First-principles data

r²SCAN+D3(BJ) run on NaC9H7O7 (space group P-1, No. 2), -1.5% [001] uniaxial strain finished: volume = 9.6 A^3/atom; vs measured: unstrained NaC9H7O7 (P-1): volume = 10.08 Å³/atom (296 K, diffraction)
SevenNet-l3i5 (machine-learned potential) run on AgCu2BiSe4 (space group I-42m, No. 121) finished: volume = 25.6 A^3/atom
PBEsol run on Sc2CuAgO4 (space group C2/m), at 4.5 GPa finished: volume = 12.7 A^3/atom
HSEsol run on gamma-magnesium orthogermanate finished: volume = 9.8 A^3/atom; vs measured: volume = 10.01 Å³/atom (diffraction)